Pd (space group I4/mmm) was studied in GGA-PBE (remark: doubtful: it includes the strain energy of another functional's geometry), where its total energy with respect to the face-centered cubic phase equals 37.17 meV atom⁻¹.
Within LDA, HS (space group Fm-3m, cubic) is found to have a cell volume per atom of 9 Å3/atom.
Ru3Co2 (space group P-3m1) was studied in GGA-PBEsol, where its DOS within ~0.2 eV of EF equals 1.474 states/eV per atom, its degree of spin polarisation around EF equals -29.65 % and its largest atomic spin magnetic moment equals 0.884 μB.
Within PET-MAD-S 1.6 (machine-learned potential), Rb2CaHfSe4 (space group C2/m) is found to have a cell volume per atom of 29 Å3/atom.
Within LAK, Ga4PAs3 (space group Cm) is found to have a calculated energy gap of 1.3 eV. Measurements on Ga4PAs3 (alloy, F-43m) find a band gap of 1.72 eV (film, photoluminescence).
Within GGA-PBE, B2 CoAl (space group Pm-3m) is found to have a DOS within ~0.2 eV of EF of 0.408 states/eV per atom and a mean Fermi velocity ⟨vF⟩ of 3.248 10⁵ m/s.
Within GGA-PBE, the cobalt nickel silicide CoNiSi (space group F-43m, cubic) is found to have a cell volume per atom of 13 Å3/atom.
Within GGA-PBEsol, the chromium tantalum carbide CrTaC2 (space group P4/mmm, tetragonal) is found to have a DOS within ~0.2 eV of EF of 0.605 states/eV per atom, a mean Fermi velocity ⟨vF⟩ of 3.098 10⁵ m/s, a degree of spin polarisation around EF of 46.48 %, a G_Hill of 190.6 GPa, an E_Hill of 467.6 GPa and a c11 of 557.7 GPa.
Ti4CN3 (space group Cmmm) (+1.6% biaxial strain in the (010) plane) was studied in GGA-PBEsol, where its cell volume per atom equals 10 Å3/atom.
Within GGA-PBE, La2YAl3O9 (space group Cmmm) is found to have a first-shell Al bond distance (max.) of 1.910 Å.
Si6GeC5 (space group P31m) (+3% uniaxial strain along [11-20]) was studied in r²SCAN, where its length of lattice vector a equals 5.576 Å, its lattice parameter c equals 5.264 Å, its ρ_calc equals 3.469 g/cm³, its average nearest-neighbour interatomic distance equals 1.945 Å, its shortest Si nearest-neighbour distance equals 1.881 Å and its first-shell Si bond distance (max.) equals 2.029 Å.
A two-dimensional crystal of SnSSe was studied in LDA, where its mean 2D Young's modulus equals 66.98 N/m.